DFT results

| Formula | Symmetry | System | Functional | Remark | Result | experiment |
|---|---|---|---|---|---|---|
| V2Mo5 | C2/m | - | PBEsol | - | density of states within about 0.2 eV of the Fermi level 0.560 states/eV per atom; shear modulus (Hill average) 110.4 GPa; Young's modulus (Hill average) 290.0 GPa; Poisson's ratio (Hill average) 0.313; longitudinal speed of sound in a polycrystal 6.556 km/s; transverse speed of sound in a polycrystal 3.419 km/s | - |
| TaCo2Al | Fm-3m | point defect Cu_Al, 1/8 substitution | r2SCAN | - | lattice constant a 5.905 Å; mean distance from the doped site to its 8 nearest neighbours 2.592 Å; change in volume per atom -0.854 % | - |
| Mg2AgInS4 | Fmm2 | - | r2SCAN | - | volume 23.5 Å³ per atom | - |
| CoAlGe | P4/nmm | - | LDA | - | computed band gap 0.00 eV | - |
| CdHgZn2Se4 | P1 | point defect Ga_Zn (site 2 of 2), 1/8 substitution | HSE06 | - | computed widest gap near the Fermi level 0.945 eV; computed gap between filled and empty levels 0.000 eV | - |
| Mg4AgGa5 | P4/mmm | - | PET-MAD-S 1.6 (machine-learned potential) | - | volume 18.1 Å³ per atom | - |
| In2PAs | I212121 | Hg substituting for In (site 2 of 3), 1 in 16 | r²SCAN+rVV10 | doubtful | net spin moment of the cell 0.088 μB; largest spin moment on one atom 0.021 μB | - |
| ScHfCu | P4/nmm | - | PET-MAD-S 1.6 (machine-learned potential) | - | formation energy -0.16 eV per atom | - |
| HfZr4TiN6 | Pm | point defect V_N^{0} (next to 2 Hf, 1 Ti and 3 Zr), 24-atom simulation cell, with respect to the elemental phases | r²SCAN+SOC | - | formation energy 3.50 eV | - |
| CsCr5S8 | C2/m | point defect Se_S (site 1 of 4), 1/16 substitution | LDA | not the ground state | net spin moment of the cell 30 μB; largest spin moment on one atom 3.272 μB | - |
| 4H-ZnS | P63mc | - | HSE06 | - | computed widest gap near the Fermi level 3.330 eV; computed gap between filled and empty levels 3.330 eV | band gap 3.85 eV (4H) |
| Zr8C3N5 | Cm | neutral Zr vacancy (site 3 of 8), 48-atom cell | PBEsol | - | density of states within about 0.4 eV of the Fermi level 0.222 states/eV per atom | - |
| cubic perovskite BaFeO3 | - | point defect Cd_Fe, 1/7 substitution | PBEsol+DMFT | - | largest lasting moment of a d shell in the paramagnet 3.474 μB; largest instantaneous moment of a d shell 3.665 μB | - |
| Ca2PtAu | P2_1/m | (010)-oriented surface, thickness t = 4.4 Å | r²SCAN+SOC | - | work function 3.11 eV | - |
| Hf4TaSe10 | P-1 | point defect Nb_Hf (site 1 of 2), 1/8 substitution | vdW-DF-cx | - | density of states within about 0.4 eV of the Fermi level 0.337 states/eV per atom | - |
| TiIrCoSi | F-43m | point defect Ge_Si, 1/8 substitution | r²SCANh | not the ground state | computed widest gap near the Fermi level 0.904 eV; computed gap between filled and empty levels 0.904 eV; net spin moment of the cell 16 μB; largest spin moment on one atom 1.760 μB | - |
| ZrAuIn | P63/mmc | (11-20) surface, 9.6 Å film | BLYP | - | work function 3.57 eV | - |
| NbMoSi | Pnma | - | r²SCAN+rVV10 | - | volume 15.4 Å³ per atom | - |
| Ag3Cd2BiO6 | C2/m | (010) surface, 10.1 Å film | HSE06 | doubtful: this k-mesh is coarse for a metal | ionization energy 5.73 eV | - |
| Li2MnBr2Cl2 | Pmm2 | - | r2SCAN | - | elastic Debye temperature 248.1 K | - |
| BaAuGa2 | R-3m | (11-20)-oriented surface, thickness t = 8.8 Å | HSE06 | - | density of states within about 0.2 eV of the Fermi level 0.376 states/eV per atom | - |
| MgCu3O4 | Pm-3m | - | PBEsol+D3 | doubtful: it includes the strain energy of another functional's geometry | energy of mixing from MgO and CuO in the Fm-3m structure -23.23 meV/atom | - |
| ZrTi3C2 | P-3m1 | - | r2SCAN | - | lattice constant a 6.244 Å; lattice constant c 5.095 Å | - |
| CaZrO3 | R-3 | (0001)-oriented surface, thickness t = 10.1 Å | HSE12s | - | ionization energy 5.35 eV | - |
| Cs2SiH6 | Fm-3m | Al substituting for Si, 1 in 8 | PBEsol | - | net spin moment of the cell 1 μB; largest spin moment on one atom 0.095 μB | - |
| Ca3Ru4Ge4 | I-43m | point defect Ga_Ge, 1/12 substitution | AM05 | - | density of states within about 0.4 eV of the Fermi level 0.556 states/eV per atom | - |
| CsRb3Pd2H4 | Amm2 | - | PBEsol | - | bulk modulus 16 GPa | - |
| Fr3K2AgSb2 | R-3m | - | TASK | doubtful | hole mass (harmonic mean over directions) 1.575 m_e | - |
| Sc2Zn3Al | P6_3/mmc | (10-10)-oriented surface, thickness t = 13.6 Å | MACE-MPA-0 (machine-learned potential) | - | surface energy 1.38 J/m² | - |
| Ba3CaTe4 | Cmmm | point defect O_i^{0}, 32-atom simulation cell, with respect to the elemental phases | PBEsol | - | formation energy -1.47 eV | - |
| Ag5Cu4 | Fmm2 | (010)-oriented surface, thickness t = 11.8 Å | HSE06 | - | work function 4.16 eV | - |
| L21 Co2FeAl | - | - | BEEF-vdW | - | density of states within about 0.4 eV of the Fermi level 0.382 states/eV per atom; spin polarisation near the Fermi level 5.51 %; largest spin moment on one atom 2.741 μB | CoFe0.5Al0.5 (Pm-3m): ordered moment 2.68 μB (film, 10 nm, for Fe, 300 K, XMCD sum rules) |